| Crystal | Space group | System | measured | Method | Remark | Result |
|---|---|---|---|---|---|---|
| ferroelectric Pca2_1 Hf0.5Zr0.5O2(111) film sandwiched between Ru(0001) electrodes under short-circuit conditions | - | 6 cation planes thick, ordered alloy, hcp Ru strained to fit the film, abrupt single-domain model, polarization counted from cubic fluorite, with 1/2 N added for each outermost cation at its top interface, polarized away from the top interface | - | PBEsol on r2SCAN+rVV10 geometries | the same calculation in HSE06 missed its lab check | electron Schottky barrier height with polarization pointing away from the interface 1.82 eV; Schottky barrier for electrons ΦBn (P toward the contact) 1.75 eV; hole barrier height for polarization directed away from the interface 2.19 eV; p-type SBH (polarization into the interface) 2.26 eV |
| amorphous InGaZnO4 | - | O atom (bonded to 3 In and 1 Zn at 2.00 to 2.20 Å), defect-free, quenched sample 2 | - | r2SCAN with semicore states | such values missed their lab check; a learned potential made the glass | ¹⁷O quadrupolar coupling constant C_Q -1.58 MHz |
| Al_W in W(110)/a-SiO2/W(110) (O excess of 1.8 nm⁻²) | - | in the electrode's outer plane at interface 1, at a site bonded to 2 O + 8 W, 8.8×10¹³ per cm² | - | GGA-PBEsol | one site in one model | Bader partial charge of Al 1.49 e |
| hydroxylated α-quartz SiO2(0001) (9.7 geminal silanols/nm²) | - | etch step (*O)SiF3 + HCl(g) + H2O(g) → *OH + H2O(g) + SiClF3(g) (HCl breaking the last Si-O back bond, with H2O as the proton's relay; once the site has reacted with 1 HF), 1.44 nm² cell | - | rev-vdW-DF2//r2SCAN+rVV10 | not checked against measurements | energy of reaction for infinitely separated reactants and products 0.58 eV; energy of the separated products relative to the separated reactants for the best site found 0.16 eV; energy change on forming the adsorbed products from the separated reactants -0.70 eV |
| gas-phase dissociation OSiMe3 → Si(O)Me2 + CH3 | - | parent molecule: trimethylsiloxyl radical | - | CCSD(T)//ωB97X-D3(BJ) | not checked against measurements | bond strength (BDE, 0 K) 1.01 eV |
| hexagonal LaCu2 | P6/mmm | - | a = 4.346, c = 3.82 Å (300 K, powder X-ray diffraction) | r²SCAN | - | lattice parameter a 4.2993 angstrom; length of lattice vector c 3.8693 angstrom |
| alpha-SnO | P4/nmm | As interstitial defect (As_i) | - | DD-RSH-CAM | a lower state may be missing; this method missed its lab check | highest thermodynamically stable charge state 0.00 e; lowest value of q among the stable charge states -1 e |
| bare monoclinic HfO2(-111) | - | reaction MoF6 → MoF5* + F* (dissociative adsorption), 1.31 nm² cell | - | rev-vdW-DF2//r2SCAN+rVV10 | not checked against measurements; a further reaction gives a lower product | ΔE_rxn from the separated reactants to the product -2.71 eV |